DFT results

| Compound | Space group | Case | experiment | Theory | Average volume per atom [Å^3/atom] |
|---|---|---|---|---|---|
| Ba2Rh4Ga2AsP | Amm2 | - | - | PET-OMat-S (machine-learned potential) | 21.6 |
| Mg3CuAl3Si2 | P-62m, No. 189 | - | - | r²SCAN | 16.8 |
| VS | Pnma, No. 62 | (001) in-plane biaxial strain of -1% | unstrained VS (Pnma): volume 14.11 Å³/atom (diffraction) | PBEsol | 12.8 |
| BS | Fmm2, No. 42 | - | - | PET-MAD-S 1.6+D3(BJ) (machine-learned potential) | 13.7 |